Crystal & Symmetry & System & Theory & Remark & Result & measured \\
\hline
B₄MnMoV₂ & No. 25 & - & time-dependent r²SCAN & - & main EELS peak energy (TDDFT) 24.7 eV & - \\
calcium ferrite-type Al₂CaO₄ & No. 62 & - & r2SCAN & - & atomic volume 9.4 A^3/atom & Al2CaO4 (P21/c): volume = 12.76 Å³/atom (diffraction) \\
chalcopyrite BeSiAs2 & I-42d & - & PBEsol, with HSE06's band energies & - & relative contribution of acoustic modes to the resistivity of holes, to the nearest 5% 25 %; hole momentum relaxation time 150 fs; c-axis hole mobility (tetragonal, trigonal or hexagonal crystal) 630 cm²/(V s); μh (best axis, full matrix elements) 650 cm²/(V s); thermopower magnitude at a hole density of 10¹⁸ cm⁻³ from the same model 380 μV K⁻¹; HSE06 valence-band density-of-states mass 0.60 mₑ & - \\
Ge₂Sb₂Y₅ & No. 64 & - & r2SCAN & the magnetic order is undecided & total magnetic moment per atom 0.00 Bohr magnetons per atom & - \\
MnCo4Ga5 & P4/mmm & - & r²SCAN+DMFT at 600 K with a fixed double counting & - & T_vis of a 10 nm metal film from DMFT 35 %; PM-phase bandgap Eg in the DMFT calculation of optical spectra 0.0 eV; DMFT optical spectral weight below 0.5 eV relative to band theory 75 %; DMFT absorption coefficient at 5000 nm 26.9 per μm; reflectivity at 5000 nm (DMFT) 84 %; solar absorptance αs of a planar surface (DMFT) 47.7 % & - \\
inverse spinel O₄SnZn₂ & No. 91 & temperature: 300 & r2SCAN & - & max. principal κL (300 K, BTE, r2SCAN) 9.61 W/(m K); isotopically pure average lattice thermal conductivity at room temperature (r2SCAN, BTE) 9.51 W/(m K); 4-phonon to total scattering rate ratio for heat-carrying modes (phonon BTE, r2SCAN, 300 K) 6.8 %; phonon MFP at 50% of cumulative κL at room temperature from the Boltzmann transport equation with r2SCAN 169.6 nm; r2SCAN phonon thermal conductivity in the a direction at room temperature from Boltzmann transport theory 9.30 W/(m K); BTE-calculated b-direction phonon thermal conductivity κph at room temperature in r2SCAN 9.30 W/(m K) & - \\
B₂KO₆Sb & No. 9 & - & r2SCAN & - & calculated bandgap energy 3.87 eV & - \\
ZnAl2O4 spinel & Fd-3m & - & DD-RSH-CAM with spin-orbit coupling & - & calculated bandgap energy 7.92 eV & - \\
Al₂MgO₄ spinel & No. 227 & - & r²SCAN+rVV10 & - & total magnetic moment per atom 0.00 Bohr magnetons per atom & - \\
Hf₃O₈Sr₂ & No. 12 & - & r2SCAN & - & atomic volume 15.2 A^3/atom & - \\
Sc5SbSe4 & Immm & - & r2SCAN & - & volumetric mass density 5.14 g/cm3; energy above the convex hull of competing phases 44 meV/atom; energy of cohesion 4.93 eV/atom; N(EF) 0.57 per eV per atom & - \\
Sr2ZnTeO6 & C2/m & - & HSE06 & - & calculated bandgap energy 3.51 eV & band gap = 4.14 eV (powder, 298 K, diffuse reflectance) \\
BNbOs & No. 55 & - & r2SCAN & - & spectral bandwidth of optical hyperbolicity 0.00 eV; chroma C* 1; CIE 1976 lightness (L*) 79; red–green coordinate a* 0.00; CIELAB yellow-blue coordinate b* -1; minimum plasma frequency over polarization directions 1.65 eV & - \\
AsMnNi₅ & No. 123 & - & r2SCAN & - & spectral bandwidth of optical hyperbolicity 0.00 eV; chroma C* 2; CIE 1976 lightness (L*) 82; red–green coordinate a* 2; CIELAB yellow-blue coordinate b* 2; minimum plasma frequency over polarization directions 4.09 eV & - \\
Cu2MgSiTe4 & I-42m & - & AMSET without the carriers' screening of phonons (r²SCAN's bands fitted to HSE06's, with spin-orbit coupling) & - & AMSET-calculated electron mobility μe at 600 K 87 cm²/(V s); AMSET-predicted Seebeck coefficient α at 600 K for 10¹⁹ cm⁻³ electron doping -323 μV K⁻¹; second-best-axis μn at 600 K computed with AMSET 97 cm²/(V s); polar optical phonon scattering rate of electrons in the pure crystal at 600 K 38.0 per ps; Fröhlich scattering fraction for electrons in the impurity-free crystal at 600 K 83 %; AMSET n-type conductivity at 600 K for n = 10¹⁹ cm⁻³ 91 S/cm & - \\
Ag₂SeSnTe₃Zn & No. 8 & wavelength: 633, thickness: 10 & PBEsol & - & 633 nm reflectivity 29 %; −ε1/ε2 at 633 nm 0.00; CIE 1976 lightness (L*) 63; red–green coordinate a* -3; CIELAB yellow-blue coordinate b* -3; chroma C* 4 & - \\